Calculations on Mg2Hg2ZnTe5 (I-4m2) (+1% biaxial strain in the (001) plane) with PBEsol yield a conduction-band effective mass of 0.06 m₀. With HSE06, we obtain for AuPbBi (P3m1) (+1% biaxial strain in the (0001) plane) a near-Fermi-level density of states (DOS, window half-width ≈ 0.2 eV) of 0.344 states/eV per atom and a Fermi-surface average of v_F of 9.542 10⁵ m/s. Calculations on V3GaC (Pm-3m) with PBEsol yield a c44 of 41.95 GPa, a largest local magnetic moment (spin contribution) of 0.414 μB, a ν_H of 0.381, a polycrystalline P-wave velocity of 6.595 km/s, a shear sound speed (polycrystalline) of 2.890 km/s and a Debye characteristic temperature from elastic data of 421.9 K. With PBEsol, we obtain for HfW4Si3C8 (P3m1) (+1.5% biaxial strain in the (0001) plane) a near-Fermi-level density of states (DOS, window half-width ≈ 0.4 eV) of 0.451 states/eV per atom, a strain-induced change in total energy of 6.513 meV per atom and a ⟨σ_∥⟩ (tension positive) of 5.511 GPa. With r2SCAN, we obtain for Hf4Co2NiPd (Pmm2) an enthalpy of formation of -0.4 eV/atom. Calculations on K2AuLiTe2 (C2/m) with HSE06 yield a calculated direct gap E_g,dir of 2.481 eV and a median of the optical transition energies of 5.202 eV. With WC, we obtain for antiferrodistortive SrTiO3 a calculated direct gap E_g,dir of 1.853 eV. Measurements on SrTiO3 (I4/mcm) find a band gap of 3.26 eV (perovskite, single crystal, 3 K, optical absorption). With optB86b-vdW, we obtain for NpAlGa (P6/mmm) (+2.4% biaxial strain in the (0001) plane) a near-Fermi-level density of states (DOS, window half-width ≈ 0.4 eV) of 1.540 states/eV per atom, a spin polarization ratio near the Fermi energy of 33.52 % and a largest local magnetic moment (spin contribution) of 3.656 μB. With HSE06, we obtain for Ga4Al2AsSb5 (C2) (+1% biaxial strain in the (001) plane) a cell parameter a of 13.70 angstrom, a unit-cell parameter b of 6.127 angstrom, a c-axis lattice parameter of 8.554 angstrom, a volumetric mass density of 4.973 g/cc, an average nearest-neighbor distance ⟨d_NN⟩ of 2.589 angstrom and a minimum distance from Sb to its nearest neighbors of 2.643 angstrom. Calculations on HfTaMn2 (I41/amd) with PET-OMat-S (machine-learned potential) yield a cell volume per atom of 15 Å³ per atom. With PET-OMat-S (machine-learned potential), we obtain for Fe2Ni (P-3m1) (-2% biaxial strain in the (11-20) plane) a strain-induced change in total energy of 9.628 meV per atom and a ⟨σ_∥⟩ (tension positive) of -7.082 GPa. Calculations on Ca4CdPb2 (R-3m) with PET-MAD-S 1.6 (machine-learned potential) yield a frequency of the lowest Γ-point optical mode (negative values denote imaginary frequencies) of 50.48 1/cm.